* WC-type NbN, -4.5% biaxial strain in the (0001) plane: RPBE density of electronic states g(E) within roughly 0.2 eV on either side of the Fermi level 0.084 states/eV per atom, strain energy 109.7 meV per atom, avg. in-plane stress (+ = tension) -37.75 GPa
* tetragonal dysprosium chromium carbide (Dy2CrC2) (space group P42/mnm, tetragonal): DFT-PBE volume per atom 15.1 A^3/atom
* B1 AlN: PET-MAD-S 1.6 (machine-learned potential) longitudinal sound velocity v_l (polycrystalline) 10.99 km/s, shear sound speed (polycrystalline) 6.992 km/s, Debye temperature from elastic wave velocities 1133 K [measured: AlN (P63mc): longitudinal speed of sound 10.92 km/s (single crystal, average of measured single-crystal elastic constants), transverse speed of sound 6280 m/s (ceramic), Debye temperature 950 K]
* SnSiO4 (space group P21/c), +2.4% biaxial strain in the (001) plane, other dimensions held: DFT-PBEsol orientationally averaged effective hole mass (harmonic average) 1.484 mₑ, strain energy 15.91 meV per atom, avg. in-plane stress (+ = tension) 10.64 GPa